First-principles data

Cs2PdBr3Cl (space group Amm2, no. 38) by PET-MAD-S 1.6+D3(BJ) (machine-learned potential) → average volume per atom 39.6 A^3/atom
C2F6S (space group P21/m), at 3 GPa by PET-MAD-S 1.6+D3(BJ) (machine-learned potential) → average volume per atom 11.6 A^3/atom
MgTlBiCl6 (space group P312, no. 149) by PET-OMat-S (machine-learned potential) → average volume per atom 32.4 A^3/atom
Li2YGaTe4 (space group I-4, no. 82) by SCAN+rVV10 → average volume per atom 33.2 A^3/atom
Ir2AuZn3 (space group P4/mmm, no. 123) by DFT-PBEsol → average volume per atom 14.0 A^3/atom
Lu2PbF2 (space group R-3m, no. 166) by rVV10 → average volume per atom 20.4 A^3/atom
ordered Hf0.5Ti0.5Te2 (space group P2/m, no. 10) by r2SCAN+D3(BJ) → average volume per atom 28.9 A^3/atom
ZrAgIn (space group Cmcm, no. 63) by PET-MAD-S 1.6 (machine-learned potential) → average volume per atom 20.3 A^3/atom
SrMgCuGa (space group R3m, no. 160) by HSE12 → average volume per atom 25.2 A^3/atom
Cs2Rb2BeAsP (space group R3m, no. 160) by r2SCAN+D3(BJ)-ATM → average volume per atom 39.1 A^3/atom
ordered HgSi0.25Ge0.75Te (space group P3m1, no. 156) by r2SCAN+rVV10 → average volume per atom 26.8 A^3/atom
ordered K0.75Rb0.25ClF (space group Amm2, no. 38) by hybrid DFT (HSE06) → average volume per atom 23.6 A^3/atom
PGaO2S (space group P4mm, no. 99) by r2SCAN+D3(BJ) → average volume per atom 13.4 A^3/atom
ordered Ba2Sn0.5Si0.5S4 (space group Pm, no. 6) by DFT (r2SCAN) → average volume per atom 28.8 A^3/atom
rocksalt scandium nitride by hybrid DFT (HSE06) → average volume per atom 11.3 A^3/atom; vs measured: volume 10.94 Å³/atom (diffraction)
HfSH2 (space group R3m, no. 160) by hybrid DFT (HSE06) → average volume per atom 10.8 A^3/atom